Computed values

Crystal & Space group & Case & Method & Remark & Result & measured \\
\hline
hexagonal Ag₃Mg₂Ba & P6/mmm, no. 191 & - & PBEsol & - & calculated electronic band gap 0.00 eV & - \\
orthorhombic HgCd₃S₄ & Cmmm, no. 65 & fixed Mg₃HgS₄ cell & PBEsol & without LO-TO splitting & highest optical phonon frequency at Γ 303 cm-1 & - \\
Be3ZnTe4 & P-43m & - & SCAN+rVV10 & - & average volume per atom 23.7 Å3/atom & - \\
tetragonal AuIn₃Sb₄ & I4̄2m, no. 121 & - & PBEsol & - & density of states within about 0.2 eV of the Fermi energy 0.506 states/eV per atom; c11 46.29 GPa; c12 46.69 GPa; c13 42.83 GPa; c33 59.23 GPa; c44 12.63 GPa & - \\
tetragonal Ag₃LiY₂Ba₂ & I4mm, no. 107 & - & HSE06 & - & polycrystalline P-wave velocity 3.043 km/s; transverse wave speed cT in a polycrystalline solid 1.670 km/s; Debye temperature from elastic constants 179.1 K & - \\
cubic ZnIr₂Zr & Fm3̄m, no. 225 & - & LDA & - & average volume per atom 15.0 Å3/atom & - \\
tetragonal In₂Sr₂O₅ & I4̄2m, no. 121 & - & r2SCAN & without LO-TO splitting & highest optical phonon frequency at Γ 664 cm-1 & - \\
tetragonal Bi₂InO₄Br & P4/mmm, no. 123 & - & r2SCAN & without LO-TO splitting & highest optical phonon frequency at Γ 554 cm-1 & - \\
cubic TlPtTa & F4̄3m, no. 216 & - & r2SCAN & - & direction-averaged hole mass mh (harmonic mean) 0.544 m0 & - \\
tetragonal YLa₂Ag & P4/mmm, no. 123 & - & LDA & doubtful & Fermi velocity averaged over the Fermi surface 3.092 10⁵ m/s & - \\
ZrPdSn & F-43m & - & PET-MAD-S 1.6 (machine-learned potential) & - & average volume per atom 21.4 Å3/atom & volume 21.05 Å³/atom (diffraction) \\
CaC2-type BaO₂ & - & - & r2SCAN & - & a-axis length 3.810 Å; ρ_calc 5.648 g cm⁻³; average distance between Ba and its 10 nearest neighbours 2.773 Å & a = 3.815, c = 6.851 Å (tetragonal CaC2 type, 298 K), density 5.43 g/cm³ (tetragonal) \\
tetragonal Rh & I4/mmm, no. 139 & - & HSE06 & - & average volume per atom 13.8 Å3/atom & Rh (Fm-3m): volume 13.75 Å³/atom (diffraction) \\
orthorhombic Ag₃PS₄ & Pmn2₁, no. 31 & (001) in-plane biaxial strain of +1.5% & CHGNet 0.3.0 (machine-learned potential) & - & average volume per atom 22.4 Å3/atom & unstrained Ag3PS4 (Pmn21): volume 21.32 Å³/atom (diffraction) \\
hexagonal AlGaS₂ & P6̄m2, no. 187 & - & vdW-DF2 & without LO-TO splitting & highest optical phonon frequency at Γ 464 cm-1 & - \\
CaIrRuSi2 & I-4m2 & - & r2SCAN & - & ρ_calc 7.710 g cm⁻³; average distance from each atom to its closest neighbor 2.538 Å; a-axis length 4.143 Å; c-axis length 9.777 Å; average nearest-neighbor distance at the 5-coordinate Si site 2.413 Å & - \\
LiKSO4 & I-4 & - & SCAN & - & average volume per atom 15.5 Å3/atom & LiKSO4 (P63): volume 14.12 Å³/atom (diffraction) \\
PbGe2SSe2 & P-3m1 & - & PET-MAD-S 1.6 (machine-learned potential) & - & min. optical phonon freq. at Γ (imag. as negative) -93.68 cm-1 & - \\
cubic TiNa₂TeO₆ & Fm3̄m, no. 225 & - & mBJ & - & median optical transition energy 7.137 eV & - \\
tetragonal AlP & P4₂/mnm, no. 136 & (100)-plane biaxial strain: +3%, cell clamped out of plane & SG4 & - & energy difference ΔE with respect to the unstrained lattice 21.52 meV atom⁻¹; mean in-plane stress (negative in compression) 5.205 GPa & - \\
orthorhombic HfCa₂OS₃ & Immm, no. 71 & - & MACE-MPA-0 (machine-learned potential) & - & ΔEf -2.20 eV/atom & - \\
orthorhombic GaRu₃Sc₂ & Cmmm, no. 65 & - & WC & - & density of states within about 0.2 eV of the Fermi energy 0.900 states/eV per atom & - \\
monoclinic Al₂Ti₅ & C2/m, no. 12 & - & HSE06 & - & average volume per atom 16.5 Å3/atom & - \\
CoPdO₂ delafossite & - & uniaxially strained by +1% along [0001] & r2SCAN & - & density of states within about 0.2 eV of the Fermi energy 0.128 states/eV per atom; polarization-averaged intraband plasma energy 3.699 eV; ħω_p,ab 4.527 eV; ρ0λ averaged over transport directions 23.32 10⁻¹⁶ Ω m²; in-plane ρλ product 15.57 10⁻¹⁶ Ω m²; energy difference ΔE with respect to the unstrained lattice 1.602 meV atom⁻¹ & CoPdO2 (R-3m): plasma energy 4.13 eV (in the basal plane, at 295 K, from the optical conductivity, on a single crystal); unstrained CoPdO2 (R-3m): plasma energy 4.09 eV (single crystal, in the basal plane, Drude fit to the optical conductivity) \\